Simulation summary

TiHf₂O₆ (C222)
functional: optB88-vdW
lowest zone-center optical phonon frequency (negative if imaginary): -46.43 cm-1

PbCdS₂ (R3̄m), cell parameters taken from PbCdSe₂
functional: PET-OMAD-S (machine-learned potential)
elastic constant C44: 14.08 GPa
ν_H: 0.363
longitudinal acoustic velocity (polycrystalline average): 3.016 km s⁻¹
shear sound speed (polycrystalline): 1.399 km s⁻¹
Debye characteristic temperature from elastic data: 160.0 K

MgCd₃ (Pm3̄m)
functional: r2SCAN
V/N: 21.1 Å^3/atom
experiment: MgCd3 (P63/mmc): volume = 21.22 Å³/atom (diffraction)

FeCoPdCu (Pmmm), (001) biaxial strain, ε = +3%
functional: PET-OMat-S (machine-learned potential)
strain-induced change in total energy: 15.92 meV atom⁻¹
mean biaxial stress (tension positive): 6.216 GPa

10H-zinc(II) sulfide, under uniaxial strain of +2.4% in the [0001] direction
functional: PBE
strain-induced change in total energy: 4.072 meV atom⁻¹
σ (uniaxial, tension positive): 2.704 GPa

GaSb (Immm)
functional: r2SCAN
N(E) within ~0.2 eV of E_F: 0.347 states/eV per atom
mean Fermi velocity ⟨v_F⟩: 13.12 10⁵ m/s

Sr₂ZrTiO₆ (P4/mmm), under 5 GPa pressure
functional: PBE0
computed electronic band gap: 4.61 eV

hcp zirconium, under uniaxial strain of +1% in the [0001] direction
functional: PBE
lattice parameter along the a axis: 3.220 Å
lattice parameter c: 5.231 Å
density ρ: 6.449 g/cm³
mean nearest-neighbour distance: 3.209 Å
shortest Zr–neighbor distance in the first coordination shell: 3.209 Å
first-shell Zr bond distance (max.): 3.220 Å
experiment: unstrained Zr (P63/mmc): density = 6.44 g/cm³ (298 K); unstrained Zr (α, hP2, P63/mmc): a = 3.231 Å

Ho₃Ni₆Si₂ (Im3̄m)
functional: PBE
heat of formation: -0.67 eV atom⁻¹

PdAu (R3̄m), +2.4% uniaxial deformation along [11̄00], cell otherwise fixed
functional: r2SCAN
remark: doubtful: the average over energy may be far from the value at the Fermi level itself, and can even change the other way
N(E) within ~0.2 eV of E_F: 0.600 states/eV per atom

PbGaSnH (P3m1)
functional: MACE-MPA-0 (machine-learned potential)
lowest zone-center optical phonon frequency (negative if imaginary): -45.07 cm-1

RuFe₃Si₄ (R3), (0001) biaxial strain, ε = -1%
functional: PBE
strain-induced change in total energy: 3.347 meV atom⁻¹
mean biaxial stress (tension positive): -4.545 GPa

BaPbO2S (P4/mmm), at 1.5 GPa
functional: PBE
V/N: 20.1 Å^3/atom

Ta₂S₅ (P2/m), under 3 GPa pressure
functional: PBEsol
V/N: 23.0 Å^3/atom

cubic LaAlO3 (Pm-3m)
functional: SevenNet-l3i5 (machine-learned potential)
lowest zone-center optical phonon frequency (negative if imaginary): 119.6 cm-1

TaNb₃N₄ (C2), sheared by +0.75% between the [100] and [001] axes
functional: rVV10
remark: doubtful: the k-points may have missed a band edge, or a crossing of bands
directionally averaged hole effective mass (harmonic mean): 0.828 m_e